Q: What does WC give for platinum sodium antimonide (Pt4Na7Sb) (No. 160) (constrained to the Pt4Bi7Sb lattice)?
A: The DOS within ~0.4 eV of EF is 0.312 states/eV per atom.

Task: estimate the PBEsol result for W3Hf2Si10 (C2/m) (on the lattice of W3Mo2Si10).
Answer: DOS within ~0.4 eV of EF 0.258 states/eV per atom

Q: What does LDA give for zirconium nickel arsenide (ZrNi4As2) (No. 136) (under biaxial strain of +2% in the (001) plane)?
A: The DOS within ~0.4 eV of EF is 0.752 states/eV per atom.

Q: What does SCAN give for PdSe2 (palladium diselenide) (No. 205) (uniaxial ε_[111] = -3%, ε⊥ = 0)?
A: The DOS within ~0.4 eV of EF is 0.534 states/eV per atom.

Task: estimate the r2SCAN+rVV10 result for the V-Al-Sn compound V12AlSn3 (No. 47) (at p = 5 GPa) (remark: doubtful).
Answer: DOS within ~0.4 eV of EF 1.129 states/eV per atom

Q: What does PBEsol give for Mn5Fe5B4Si2 (No. 8) (under biaxial strain of -1% in the (001) plane)?
A: The DOS within ~0.4 eV of EF is 0.860 states/eV per atom, the degree of spin polarisation around EF is -5.03 %, the largest single-site spin moment (m_max) is 1.794 μB, the ΔE vs. the undeformed cell is 2.567 meV/atom and the average in-plane stress (tensile positive) is -4.087 GPa.

Task: estimate the vdW-DF2 result for strontium copper iron oxide (Sr3CuFe2O6) (No. 123).
Answer: DOS within ~0.4 eV of EF 0.384 states/eV per atom, degree of spin polarisation around EF -57.68 % and largest single-site spin moment (m_max) 2.777 μB

Task: estimate the PW91 result for simple cubic germanium.
Answer: DOS within ~0.4 eV of EF 0.490 states/eV per atom and highest Γ-point phonon frequency of the simulation cell 135.6 cm⁻¹

Q: What does LAK give for Ge6SiC5 (Cm)?
A: The DOS within ~0.4 eV of EF is 0.177 states/eV per atom.

Q: What does vdW-DF-cx give for Co4N (Pm-3m) (spins alternating (111) planes)?
A: The DOS within ~0.4 eV of EF is 1.787 states/eV per atom, the largest single-site spin moment (m_max) is 1.852 μB and the energy difference ΔE relative to the calculation started from ferromagnetic (FM) order is 112.4 meV per Co atom.
Experiment gives Co4N (Pm-3m) an ordered moment of 1.75 μB (film, for Co, 17 K, polarised neutron reflectivity at 0.5 T).

Q: What does r2SCAN give for ordered Ta0.5Nb0.5P (No. 187)?
A: The DOS within ~0.4 eV of EF is 0.213 states/eV per atom.

Q: What does r2SCAN give for ordered In0.5Al0.5Sb2N3 (No. 156) (constrained to the InGa4AlN6 lattice)?
A: The DOS within ~0.4 eV of EF is 0.197 states/eV per atom.